First-principles data

## Pd7As2Se2 [C2/m]
DFT-r2SCAN results
volume per atom: 17.4 A^3/atom

## monoclinic Zn$_2$Cu$_4$Ca$_3$ [C2/m]
DFT-r2SCAN results
volume per atom: 19.7 A^3/atom

## monoclinic ZrSc$_2$Rb$_2$Te$_6$ [C2/m]
r2SCAN+rVV10 results
volume per atom: 35.6 A^3/atom

## tetragonal MgAg$_4$F$_6$ [P4/mnc]
DFT-r2SCAN results
volume per atom: 13.9 A^3/atom

## HgCdPBr [Pmma]
r2SCAN+rVV10 results
volume per atom: 28.9 A^3/atom

## NaPu5Cl12 [C2/m]
r2SCAN+rVV10 results
volume per atom: 26.1 A^3/atom

## tetragonal AlNi$_4$La$_2$Si$_3$ [P$\bar{4}$m2]
DFT-r2SCAN results
volume per atom: 16.4 A^3/atom

## orthorhombic Pu$_2$CoZnO$_8$ [Cmmm]
r2SCAN+U results
volume per atom: 12.2 A^3/atom

## Sr2Ag3Ga [Pmm2]
DFT-r2SCAN results
volume per atom: 26.2 A^3/atom

## cubic YSrBaSbO$_6$ [F$\bar{4}$3m]
DFT-r2SCAN results
volume per atom: 14.7 A^3/atom

## hexagonal Gd$_5$Si$_3$C [P6$_3$/mcm]
DFT-r2SCAN results
volume per atom: 22.9 A^3/atom

## orthorhombic SrBa$_2$Ge$_2$ [Immm]
DFT-r2SCAN results
volume per atom: 35.4 A^3/atom

## orthorhombic GaPtNb$_{14}$ [Cmmm]
DFT-r2SCAN results
volume per atom: 17.6 A^3/atom

## Y2Zn2Ge3 [Cmcm]
DFT-r2SCAN results
volume per atom: 19.9 A^3/atom

## BaPbSnBr6 [P42nm]
r2SCAN+rVV10 results
volume per atom: 39.4 A^3/atom

## orthorhombic SnBiBa$_2$S$_5$ [Cmc2$_1$]
r2SCAN+rVV10 results
volume per atom: 27.6 A^3/atom

## orthorhombic Mn$_5$SrAs$_3$ [Cmcm]
DFT-r2SCAN results
volume per atom: 18.2 A^3/atom

## Li6Zn3(BO3)4 [P-1]
DFT-r2SCAN results
volume per atom: 9.9 A^3/atom
expt.: volume = 10.04 Å³/atom (296 K, diffraction)

## monoclinic CrTeS$_4$ [P2/m]
r2SCAN+rVV10 results
volume per atom: 21.1 A^3/atom

## LuBiCd2O6 [R-3]
DFT-r2SCAN results
volume per atom: 13.6 A^3/atom

## tetragonal BiPd$_5$Cr [P4/mmm]
DFT-r2SCAN results
volume per atom: 17.2 A^3/atom

## triclinic KAsClF$_3$ [P$\bar{1}$]
DFT-r2SCAN results
volume per atom: 19.0 A^3/atom

## gold gallium telluride AuGa₅Te₈ [No. 5]
r2SCAN+rVV10 results
volume per atom: 30.5 A^3/atom

## orthorhombic GaZnAg$_2$Sr [Imm2]
DFT-r2SCAN results
volume per atom: 21.8 A^3/atom